Calculated properties

Experiment gives unstrained MoO3 (orthorhombic alpha-MoO3, Pnma) a band gap of 3.2 eV.
Task: estimate the HSE06 result for β′-molybdenum(VI) oxide (sheared by +2.25% between the [010] and [001] axes).
Answer: theoretical band gap 2.85 eV

Task: estimate the PBEsol result for Au2HgGeS2Se2 (C2) (remark: doubtful).
Answer: mean electronic relative permittivity 10.56 and long-wavelength refractive index (mean over directions) 3.249

Q: What does LDA give for Ba$_2$CuO$_3$ (Immm)?
A: The volume is 16.2 Å³ per atom.

Q: What does BEEF-vdW give for Ta$_3$Rh$_5$ (Cmmm) ((001)-plane biaxial strain: +1.6%, cell clamped out of plane)?
A: The theoretical band gap is 0.00 eV.

In experiments on CaWO4 (I41/a), the density is 6.12 g/cm³ (tetragonal, 293 K, X-ray density) and a = 5.242, c = 11.372 Å (scheelite, 298 K, X-ray diffraction).
Q: What does r2SCAN give for calcium tungstate (CaWO$_4$) (I4$_1$/a)?
A: The density is 6.089 g/cm³, the mean distance to the nearest neighbour is 1.906 Å, the lattice constant a is 5.258 Å, the lattice constant c is 11.36 Å and the mean distance from Ca to its 8 nearest neighbours is 2.457 Å.

Q: What does PBEsol give for NaLiTa$_2$S$_4$ (P$\bar{3}$m1) (remark: without LO-TO splitting)?
A: The top optical phonon is 431 cm⁻¹.

Q: What does HSE06 give for Ba$_3$Mg$_3$Pd$_3$Zn$_2$Cd (Cm)?
A: The energy of formation is -0.50 eV per atom.

Task: estimate the LDA result for InRh$_2$NiC (P4/mmm) (with the lattice vectors of MgRh$_2$NiC).
Answer: net moment 0.00 μB per atom

Q: What does rVV10 give for TaPtSe3Te (Cm) (-2.4% biaxial strain in the (100) plane)?
A: The energy relative to the unstrained cell is 9.983 meV/atom and the mean in-plane stress, positive in tension is -2.852 GPa.

Task: estimate the PBEsol result for GaAl$_2$P$_2$As (I$\bar{4}$m2).
Answer: volume 21.1 Å³ per atom

Q: What does MS-B86bl give for RhAl$_3$ (Cmcm) (remark: doubtful: it includes the strain energy of another functional's geometry)?
A: The energy relative to the P63/mmc structure is -16.15 meV/atom.

Task: estimate the LDA result for NbRu$_2$Fe (I4/mmm).
Answer: spin polarisation near the Fermi level -25.68 % and largest spin moment on one atom 3.001 μB

Q: What does HSE06 give for BiGaO$_2$S (P4mm) (remark: doubtful: it includes the strain energy of another functional's geometry)?
A: The energy of formation is -1.22 eV per atom.

Task: estimate the r2SCAN result for VCdI$_4$ (C2/m).
Answer: hole mass (harmonic mean over directions) 2.316 m_e and largest spin moment on one atom 2.786 μB

Task: estimate the r2SCAN+D3(BJ) result for Li$_2$H$_4$O$_2$BrI (Pmm2) (uniaxial strain ε = +0.5% along [001]) (remark: without LO-TO splitting).
Answer: top optical phonon 3587 cm⁻¹

Task: estimate the r2SCAN+rVV10 result for SrCoS2O8 (C2/m) (on the lattice of BaCoS2O8).
Answer: theoretical band gap 1.82 eV

Task: estimate the PBEsol result for CoCuPd8 (Cmmm).
Answer: volume 13.9 Å³ per atom

Q: What does HSE06 give for Cd$_4$Hg$_3$S$_6$Se (R3m) (at 1 gigapascals)?
A: The theoretical smallest direct gap is 0.680 eV.

Q: What does LDA give for SnSb$_2$Te$_4$ (R$\bar{3}$m) (uniaxial strain ε = -1.5% along [1$\bar{1}$00])?
A: The energy relative to the unstrained cell is 1.192 meV/atom and the uniaxial stress, positive in tension is -0.804 GPa.

Q: What does PBEsol give for LiLa2AuO2Te2 (P-4m2) (-0.75% biaxial strain in the (001) plane) (remark: without LO-TO splitting)?
A: The top optical phonon is 408 cm⁻¹.

Task: estimate the EV93 result for K$_2$CdThTe$_2$S$_2$ (P2/m).
Answer: hole mass (harmonic mean over directions) 0.506 m_e

Task: estimate the OFR2 result for Y$_4$MoAl$_3$ (I4/mmm) (with the lattice vectors of Sc$_4$MoAl$_3$).
Answer: theoretical band gap 0.00 eV

Task: estimate the vdW-DF2 result for IrAlF$_6$ (R$\bar{3}$).
Answer: mean electron mass 4.12 electron masses

Task: estimate the optPBE-vdW result for Au3Al (P4/mmm).
Answer: density of states within about 0.2 eV of the Fermi level 0.344 states/eV per atom